{"formula": "Mg2SSe", "sg": "I-42d", "case": "biaxially strained by -1% in the (001) plane", "xc": "DFT-r2SCAN", "remark": "without LO-TO splitting", "highest zone-center phonon frequency [cm-1]": 344}
{"formula": "In6PN4Sb", "sg": "P3m1", "xc": "DFT-r2SCAN", "formation energy [eV/atom]": 0.02}
{"formula": "Ga2AgSbSe2", "sg": "I-4m2", "xc": "DFT-PBEsol", "bulk modulus [GPa]": 56}
{"formula": "Mo3ZrCN", "sg": "Imm2", "xc": "DFT-r2SCAN", "volume [Å³/atom]": 12.9}
{"formula": "AgCs2I", "sg": "P4/mmm", "xc": "DFT-PBEsol", "remark": "without LO-TO splitting", "highest zone-center phonon frequency [cm-1]": 67}
{"formula": "AlHgSbTe", "sg": "R3m", "xc": "TASK", "hole mass (harmonic mean over directions) [m_e]": 0.168}
{"formula": "AlGa2NAs2", "sg": "I-4m2", "case": "P = 10 GPa", "xc": "DFT-HSE06", "volume [Å³/atom]": 16.9}
{"formula": "BSi2P", "sg": "I-42d", "case": "at 4 GPa", "xc": "DFT-HSE06", "calculated band gap [eV]": 0.97}
{"formula": "Fe2CoPd", "sg": "Cmmm", "xc": "PET-OMat-S (machine-learned potential)", "volume [Å³/atom]": 12.7}
{"formula": "AuMoZrHf", "sg": "P4mm", "case": "in the HfZrMoRh lattice", "xc": "DFT-HSE06", "density of states within about 0.2 eV of the Fermi level [states/eV per atom]": 0.561, "mean Fermi velocity [10⁵ m/s]": 5.222}
{"formula": "γ-CuBr", "xc": "DFT-r2SCAN", "volume [Å³/atom]": 22.6, "experiment": "volume = 23.09 Å³/atom (diffraction)"}
{"formula": "W5V3", "sg": "Im-3m", "xc": "PET-OMat-S (machine-learned potential)", "formation energy [eV/atom]": -0.08}
{"formula": "MgBa2S2Br2", "sg": "I4/mmm", "case": "biaxially strained by +1% in the (100) plane", "xc": "DFT (LDA)", "calculated band gap [eV]": 2.21}
{"formula": "B2PSb", "sg": "R3m", "xc": "HISS+SOC", "calculated band gap [eV]": 1.00}
{"formula": "Zr2HfS3Se3", "sg": "P3m1", "xc": "r2SCAN+rVV10", "formation energy [eV/atom]": -1.72}
{"formula": "GaFeMn", "sg": "I4mm", "xc": "PET-OMat-S (machine-learned potential)", "lowest optical phonon at the zone centre (negative if imaginary) [cm⁻¹]": 197.4}
{"formula": "Ru2LaAlGe2", "sg": "P4mm", "xc": "DFT-PBEsol", "resistivity times mean free path, ρλ (along c) [10⁻¹⁶ Ω m²]": 11.97}
{"formula": "Ti2N", "sg": "P-3m1", "case": "[11-20]–[1-100] shear strain: +3.6%", "xc": "DFT-r2SCAN", "density of states within about 0.2 eV of the Fermi level [states/eV per atom]": 0.929, "mean Fermi velocity [10⁵ m/s]": 2.370, "energy relative to the unstrained cell [meV/atom]": 7.825, "shear stress [GPa]": 5.736}
{"formula": "Zr5HfN6", "sg": "P-6m2", "xc": "DFT-HSE06", "density of states within about 0.4 eV of the Fermi level [states/eV per atom]": 0.203}
{"formula": "LiNiBr4", "sg": "I-4", "xc": "r2SCAN+rVV10", "remark": "not the ground state; doubtful: it relaxed to a cell whose proportions differ from the given one's by over 8%", "volume [Å³/atom]": 28.5}
{"formula": "InAg2BSe4", "sg": "I-4", "xc": "DFT-r2SCAN", "lowest optical phonon at the zone centre (negative if imaginary) [cm⁻¹]": 18.65}
{"formula": "RbLiTe", "sg": "F-43m", "xc": "DFT-HSE06", "density [g/cm³]": 3.061, "mean distance to the nearest neighbour [Å]": 3.384, "lattice constant a [Å]": 7.815, "mean distance from the Li site to its 4 nearest neighbours [Å]": 3.384}
{"formula": "Y3As2", "sg": "R-3m", "xc": "DFT-r2SCAN", "density of states within about 0.2 eV of the Fermi level [states/eV per atom]": 0.769}
{"formula": "GaAl3Pt4Ge4", "sg": "P-43m", "xc": "DFT-PBEsol", "energy of mixing from PtAlGe and PtGaGe in the F-43m structure [meV/atom]": 0.214}
{"formula": "LaYCu2", "sg": "P4/mmm", "xc": "HISS+SOC", "remark": "doubtful", "mean Fermi velocity [10⁵ m/s]": 6.001}
{"formula": "AlCu2LaMg", "sg": "I-4m2", "xc": "DFT-HSE06", "density of states within about 0.2 eV of the Fermi level [states/eV per atom]": 0.636}
{"formula": "Pd8Nb3Ti", "sg": "Immm", "xc": "WC", "density of states within about 0.4 eV of the Fermi level [states/eV per atom]": 0.628}
{"formula": "NiZnGaAl", "sg": "F-43m", "xc": "PBEsol+DMFT", "largest lasting moment of a d shell in the paramagnet [μB]": 0.035, "largest instantaneous moment of a d shell [μB]": 0.951, "mass enhancement of the quasiparticles": 1.091}
{"formula": "Hg3CdMgS5", "sg": "R3m", "case": "biaxially strained by -1.5% in the (10-10) plane", "xc": "DFT-r2SCAN", "volume [Å³/atom]": 24.9}
{"formula": "Cu2CaGeTe4", "sg": "I-42m", "case": "-1.6% biaxial strain in the (100) plane", "xc": "DFT-HSE06", "lattice constant c [Å]": 11.20, "density [g/cm³]": 5.143, "mean distance to the nearest neighbour [Å]": 2.660, "shortest distance from Ge to its first shell of neighbours [Å]": 2.590, "longest distance from Ge to its first shell of neighbours [Å]": 2.590, "strain normal to the (100) plane [%]": 2.051}
{"formula": "WMgS4", "sg": "P2/c", "case": "biaxially strained by -3% in the (100) plane", "xc": "PET-MAD-S 1.6 (machine-learned potential)", "volume [Å³/atom]": 19.7}
{"formula": "Cu2ZnI4", "sg": "I-42m", "case": "+2% uniaxial strain along [100]", "xc": "GFN1-xTB (tight binding)", "calculated smallest direct gap [eV]": 2.921, "experiment": "Cu2ZnI4 (I-42m): band gap = 3.1 eV (film, optical absorption)"}